First-principles data

Formula  Space group  System  Method  Remark  Formation enthalpy [eV atom⁻¹]  lab value
Ti2HfPb3O9  Cmmm, No. 65  -  MACE-MPA-0+D3(BJ) (machine-learned potential)  -  -2.58  -
Al5CoNi  R3m, No. 160  -  DFT-PBEsol  -  -0.20  -
MoNa2Cl3Br3  R3m, No. 160  -  PET-OMat-S (machine-learned potential)  -  -1.23  -
CoPd  P-6m2, No. 187  -  WC  doubtful: it includes the strain energy of another functional's geometry  0.12  -
TiHfSr2O6  P4/mmm, No. 123  -  DFT (LDA)  -  -3.75  -
In2Al3P4As  R3m  -  DFT (LDA)  doubtful: it includes the strain energy of another functional's geometry  -0.40  -
Ru2Ge3  I4/mmm  -  MACE-MPA-0 (machine-learned potential)  -  -0.08  -
PtMg  Pm-3m, No. 221  -  DFT-PBEsol  -  -0.78  PtMg (P213): formation enthalpy -157 kJ/mol (give or take 0.022, at 298 K, by solution calorimetry)
YLaO3  P3m1, No. 156  -  DFT-PBE  -  -3.39  -
LaFeS3  Pm-3m  -  DFT-r2SCAN  doubtful: it includes the strain energy of another functional's geometry  -1.25  -
Mg4As2O9  P-3c1, No. 165  P-3c1 atomic arrangement with 50% mixed pairs  MACE-MPA-0 (machine-learned potential)  -  -2.22  -
Ta2ZrNbO8  P-4m2, No. 115  -  MACE-MPA-0 (machine-learned potential)  -  -2.77  -
NiVP  F-43m, No. 216  -  DFT-PBE  -  -0.32  -
AgCuAl2  P4mm  -  PET-OMat-S (machine-learned potential)  doubtful: it includes the strain energy of another functional's geometry  -0.04  -
AlCd2Ni  Pm, No. 6  -  DFT-PBE  doubtful: it includes the strain energy of another functional's geometry  -0.06  -
CsSbNb2O7  P4/mmm  -  MACE-MPA-0 (machine-learned potential)  -  -2.22  -